Q: What does r2SCAN give for Ge3Si3As (Pnma)?
A: The density is 4.09 g/cm³, the energy above competing phases is 147 meV/atom, the cohesive energy is 3.96 eV/atom and the states at Fermi level is 0.34 per eV per atom.

Q: What does r2SCAN give for thallium(I) orthovanadate (P6₃)?
A: The formation energy is -1.69 eV per atom.

Q: What does r2SCAN+U give for TiV₅O₈ (titanium vanadium oxide) (Cm)?
A: The theoretical least direct gap is 0.48 eV.

In experiments on InTe (P63/mmc), the band gap is 1.8 eV (film, 2 layers, scanning tunnelling spectroscopy).
Task: estimate the r2SCAN result for indium(II) telluride (P6₃/mmc).
Answer: theoretical least direct gap 0.87 eV